Calculated properties

With HSE06, we obtain for CsIO3 in Pmn21 a calculated min. direct gap of 4.480 eV. In the lab, CsIO3 (R3m) shows a band gap of 4.2 eV (powder). With HSE12, we obtain for ordered In<sub>0.2</sub>Al<sub>0.8</sub>P<sub>0.2</sub>Sb<sub>0.8</sub> (100) in I-4 (9.6 Å thick) a calculated min. direct gap of 1.271 eV. With HSE06, we obtain for the (10-11) surface of Zr2N2Se in P63/mmc (6.1 Å film) a calculated min. direct gap of 1.732 eV. Calculations on a sheet of GaSF in R3m (layer count 2) with rVV10 (remark: doubtful: the gap is so narrow that the bands may be crossed or inverted) yield a calculated min. direct gap of 0.083 eV. With HSE06, we obtain for the (11-20) surface of MgZn4S4Te in R3m (3.9 Å film) a calculated min. direct gap of 3.851 eV. With HSE12s, we obtain for CsYbS<sub>2</sub> (11-20) in R-3m (4.0 Å thick) (remark: 4f levels left out) a calculated min. direct gap of 3.869 eV. Calculations on Ba<sub>3</sub>ZnN<sub>2</sub>O (110) in P4/mmm (5.7 Å thick) with HISS yield a calculated min. direct gap of 1.749 eV. With LDA, we obtain for Ga<sub>2</sub>SiSe (110) in I-42d (6.0 Å thick) a calculated min. direct gap of 0.308 eV. With HSE06, we obtain for HfZr<sub>2</sub>S<sub>6</sub> (11-20) in P-3m1 (9.4 Å thick) a calculated min. direct gap of 1.290 eV. With GW (G₀W₀@PBEsol), we obtain for B<sub>2</sub>CS (110) in I-42d (10.2 Å thick) a calculated min. direct gap of 2.178 eV. Calculations on Pb<sub>4</sub>CdS<sub>5</sub> (110) in I4 (12.9 Å thick) with HSE06 yield a calculated min. direct gap of 2.033 eV. With HSEsol, we obtain for MgCd2Se3 in Imm2 a calculated min. direct gap of 1.998 eV. With HSE06, we obtain for MgC<sub>2</sub> (100) in P4<sub>2</sub>/mnm (7.8 Å thick) a calculated min. direct gap of 4.203 eV. With HSE06, we obtain for KAg<sub>2</sub>PSe<sub>4</sub> (100) in I-42m (13.7 Å thick) a calculated min. direct gap of 1.807 eV. Calculations on the (100) surface of Pb2AuI7 in P-1 (17.3 Å film) with HISS yield a calculated min. direct gap of 1.891 eV. Calculations on pyrite-type SnN<sub>2</sub> with HSE12s yield a calculated min. direct gap of 2.866 eV. With HISS+SOC, we obtain for the (100) surface of Hg5S3Se2 in C2 (14.2 Å film) a calculated min. direct gap of 1.686 eV. Calculations on a (11-20) film of ScInS<sub>2</sub> (thickness ≈ 7 Å, indices referred to the ordered cell, O substituted for the outermost S) with r2SCAN yield a calculated min. direct gap of 1.765 eV. Calculations on Sb2S3 in P-1 with HSE12s yield a calculated min. direct gap of 2.854 eV and a hole effective mass m<sub>h</sub>* harmonically averaged over directions of 1.612 mₑ. Experimentally, Sb2S3 (Pnma) has a smallest direct gap of 1.72 eV (single crystal, direct, optical absorption). Calculations on the (010) surface of Nb2Te3 in P21/m (5.4 Å film) with HSE12s yield a calculated min. direct gap of 0.682 eV. Calculations on MgCu<sub>2</sub>Se<sub>2</sub> in R-3m with HSEsol yield a calculated min. direct gap of 1.271 eV. With PBEsol, we obtain for the (101) surface of BaAl2Te4 in P4/nbm (10.5 Å film) (remark: doubtful: the cells may differ in a second way, such as a distortion that only some of them made, so their differences needn't come from the stated change) a calculated min. direct gap of 1.603 eV. With HISS, we obtain for In<sub>2</sub>Ga<sub>3</sub>N<sub>3</sub>As<sub>2</sub> (010) in Cm (5.4 Å thick) a calculated min. direct gap of 1.810 eV. With r2SCAN, we obtain for Ba<sub>2</sub>SrIn<sub>2</sub>As<sub>4</sub> in C2/m a calculated min. direct gap of 0.576 eV. With rVV10, we obtain for K<sub>3</sub>Cl<sub>2</sub>I in P-3m1 a calculated min. direct gap of 3.220 eV. With HSE06+D3, we obtain for a sheet of ordered HfS<sub>1.5</sub>Te<sub>0.5</sub> in Pm (layer count 2) a calculated min. direct gap of 0.636 eV. Calculations on the (10-10) surface of InSbTe2 in R-3m (7.7 Å film) with HISS yield a calculated min. direct gap of 0.644 eV. Calculations on ZnBi2F8 in C2/m with WC yield a calculated min. direct gap of 4.652 eV. With HSE06, we obtain for CsCdBiBr<sub>6</sub> (11-20) in P312 (10.9 Å thick) a calculated min. direct gap of 4.035 eV. With HSEsol, we obtain for K<sub>2</sub>CdSbH (100) in P2<sub>1</sub>/m (21.2 Å thick) a calculated min. direct gap of 1.343 eV. Calculations on a sheet of GeBiTe<sub>3</sub> in P-31m (layer count 3) with HSE06+D3(BJ) yield a calculated min. direct gap of 1.157 eV. With HSE06+D3, we obtain for a sheet of P2S3 in Pmn21 (1 layer) a calculated min. direct gap of 3.723 eV.